Ag₄Rb₃KSe₄ in I4mm, No. 107, +5.4% shear strain between [001] and [110] / HSE06 / calculated direct gap Eg,dir 1.387 eV / strain energy 2.795 meV/atom / τ 0.586 GPa
Ag₃CuSi₂Se₆ in P1, No. 1, at 1.5 GPa / HSE06 / calculated direct gap Eg,dir 1.851 eV
CaNa₂GeCl₆ in R3, No. 146, at 2 GPa / HSEsol / calculated direct gap Eg,dir 4.986 eV
BaNaSF in P4/nmm, No. 129 / HSE06 / calculated direct gap Eg,dir 4.339 eV
LiN₃ in R3̄m, No. 166 / LDA / calculated direct gap Eg,dir 3.989 eV
Zn₂Pb₂CdSe₅ in R3m, No. 160 / GGA-PBEsol / calculated direct gap Eg,dir 1.173 eV
Ba2YAu5S6 in C2/m, on the lattice of Ba2YAg5S6 / HSE06 / calculated direct gap Eg,dir 1.806 eV
Ga₇As₆P in I4̄m2, No. 119 / HISS / calculated direct gap Eg,dir 1.918 eV
Zn₆Te₅S in Cm, No. 8, -1% biaxial strain in the (001) plane / r²SCAN+D3(BJ) / calculated direct gap Eg,dir 1.416 eV
NaH₃N₃C₃O₃Cl in R3m, No. 160, -2.25% biaxial strain in the (0001) plane / r²SCAN / calculated direct gap Eg,dir 5.529 eV
SnIn₂MgN₄ in I4̄2m, No. 121 / HSE06 / calculated direct gap Eg,dir 1.345 eV / hole effective mass mh* harmonically averaged over directions 0.319 m_0 / G_VRH 62.70 GPa / Hill-averaged Young's modulus 163.6 GPa / stiffness matrix element C11 183.8 GPa / stiffness matrix element C12 114.9 GPa
Zn₂Cd₂Se₃Te in Pm, No. 6, +2.25% shear strain between [001] and [010] / GGA-PBEsol / calculated direct gap Eg,dir 0.653 eV
MgS₂ in Pa3̄, No. 205, +1% biaxial strain in the (001) plane / evGW@r²SCAN / calculated direct gap Eg,dir 4.849 eV
PbMgAsP in I2₁2₁2₁, No. 24 / GGA-PBEsol (remark: doubtful: the gap is so narrow that the bands may be crossed or inverted) / calculated direct gap Eg,dir 0.136 eV
SnMgO₃ in P2₁/m, No. 11 / GW (G0W0 from r²SCAN) / calculated direct gap Eg,dir 4.067 eV
In₅P₄Sb in I4̄m2, No. 119 / evGW0@r²SCAN / calculated direct gap Eg,dir 0.767 eV
LiAuAl2S4 in I-4 / HSE06 / calculated direct gap Eg,dir 3.378 eV
CuBC₄N₄ in P4̄3m, No. 215, -3% uniaxial strain along [001] / GW (G0W0 from LDA) / calculated direct gap Eg,dir 5.321 eV
MgZnO2 in Pmmn, at 12 GPa / M11 / calculated direct gap Eg,dir 11.84 eV [expt.: MgZnO2 (alloy, P63mc): band gap 4.5 eV (film)]
BaLi₂SbP in I4mm, No. 107 / M11 / calculated direct gap Eg,dir 4.952 eV
In₂TeSe in R3m, No. 160 / GW (G0W0 from r²SCAN) / calculated direct gap Eg,dir 0.931 eV
Si₂CGe in P4̄m2, No. 115, -0.5% uniaxial strain along [100] / HSE06 / calculated direct gap Eg,dir 0.328 eV / strain energy 0.279 meV/atom / uniaxial stress (tension positive) -1.181 GPa
CdI2-type HfSe₂, +2% uniaxial strain along [0001], other dimensions held / HSE06+D3(BJ) / calculated direct gap Eg,dir 2.246 eV [expt.: unstrained HfSe2 (1T, P-3m1): smallest direct gap 2.02 eV (reflectivity)]
Cd₂Pb₄S₃Se₃ in C2/m, No. 12, +0.75% uniaxial strain along [010] / r²SCAN / calculated direct gap Eg,dir 0.869 eV
KHI₂ in I4/mcm, No. 140 / WC / calculated direct gap Eg,dir 3.754 eV
CaMg₂BN₃ in P6₃/mmc, No. 194, -0.5% biaxial strain in the (0001) plane / r²SCAN (remark: doubtful: the gap is so narrow that the bands may be crossed or inverted) / calculated direct gap Eg,dir 1.202 eV
GaInSeTe in P3m1, No. 156 / HSE06+D3 / calculated direct gap Eg,dir 0.910 eV
Ti₂ZrO₆ in Cm, No. 8, at 10 GPa / HSE06 / calculated direct gap Eg,dir 4.822 eV
Au₂BaO₄ in I4₁/a, No. 88, +1.2% uniaxial strain along [001] / PBE0 / calculated direct gap Eg,dir 3.779 eV
Zn₃MgO₄ in P3m1, No. 156, +0.75% uniaxial strain along [0001] / GGA-PBEsol / calculated direct gap Eg,dir 1.127 eV [expt.: Zn3MgO4 (alloy, P63mc): band gap 3.83 eV (film, optical absorption)]
MoO₃-II, +4.5% biaxial strain in the (001) plane / HSE06 / calculated direct gap Eg,dir 4.567 eV [expt.: MoO3 (orthorhombic alpha-MoO3, Pnma): smallest direct gap 3.2 eV (nanostructure, diffuse reflectance spectroscopy)]
KICl in Cm, No. 8 / AM05 / calculated direct gap Eg,dir 1.927 eV